DFT results

magnesium mercury cadmium sulfide Mg₈HgCd₃S₁₂ (space group P1, no. 1)
functional: r2SCANh
volume: 23.5 Å³/atom

intermetallic Ag₂Au₂Zn (space group C2/m, no. 12)
functional: DFT-r2SCAN
volume: 16.8 Å³/atom

strontium lead oxide Sr₆PbO₈ (space group Fm-3m, no. 225)
functional: DFT-r2SCAN
volume: 17.7 Å³/atom

intermetallic GdPdAl (space group P-62m, no. 189)
functional: DFT-r2SCAN
volume: 20.2 Å³/atom

V2Mn4Al3 (space group I4/mmm)
functional: DFT-r2SCAN
volume: 13.8 Å³/atom

Ta₇Nb₈C₁₆Te (space group P-1, no. 2), without spin polarization
functional: DFT-r2SCAN
volume: 11.3 Å³/atom

potassium barium bismuth oxide KBaBiO₄ (space group I4mm, no. 107)
functional: r2SCAN+rVV10
volume: 16.9 Å³/atom

Ti₇Si(CO₃)₁₆ (space group P-1, no. 2)
functional: r2SCANh
volume: 11.2 Å³/atom

lanthanum palladium antimonide LaPd₄Sb₂ (space group P4₂/mnm, no. 136)
functional: DFT-r2SCAN
volume: 20.0 Å³/atom

HgGa4As4S (space group R3m)
functional: HSE06+D3
volume: 22.5 Å³/atom

intermetallic Dy₂Co₂Ga (space group Immm, no. 71), without spin polarization
functional: DFT-r2SCAN
volume: 17.8 Å³/atom

tantalum vanadium silicide TaVSi₄ (space group P2, no. 3)
functional: DFT-r2SCAN
volume: 13.5 Å³/atom

intermetallic MgPdAl (space group P6₃/mmc, no. 194)
functional: DFT-r2SCAN
volume: 16.1 Å³/atom

intermetallic TaW₄Mo₄ (space group I4/mmm, no. 139)
functional: DFT-r2SCAN
volume: 16.0 Å³/atom

Bi₂O₂(TeO₃) (space group Aem2, no. 39)
functional: DFT-r2SCAN
volume: 16.8 Å³/atom
measured: volume = 16.48 Å³/atom (diffraction)

MgZnFe2Ti2(PO4)6 (space group R3)
functional: r2SCAN+U
volume: 12.0 Å³/atom

CdZr3N2 (space group P63/mmc)
functional: DFT-r2SCAN
volume: 15.8 Å³/atom

Ag₆SiO₄(SO₄) (space group I4₁/amd, no. 141)
functional: DFT-r2SCAN
volume: 13.6 Å³/atom
measured: volume = 13.75 Å³/atom (diffraction)

BiSbS3 (space group Pnma)
functional: r2SCAN+rVV10
volume: 25.0 Å³/atom

vanadium chromium rhodium carbide V₃₆CrRh₁₇C₁₈ (space group P-6m2, no. 187)
functional: DFT-r2SCAN
volume: 11.4 Å³/atom

HfMnGe (space group P-62m)
functional: DFT-r2SCAN
volume: 16.5 Å³/atom

niobium telluride Nb₃Te₂ (space group I4/mmm, no. 139)
functional: optB86b-vdW
volume: 22.4 Å³/atom

intermetallic CoIr₇ (space group Fm-3m, no. 225)
functional: DFT-r2SCAN
volume: 13.9 Å³/atom

cerium cobalt germanide CeCoGe (space group P4/nmm, no. 129)
functional: DFT-PBEsol
volume: 18.4 Å³/atom
measured: volume = 19.90 Å³/atom (diffraction)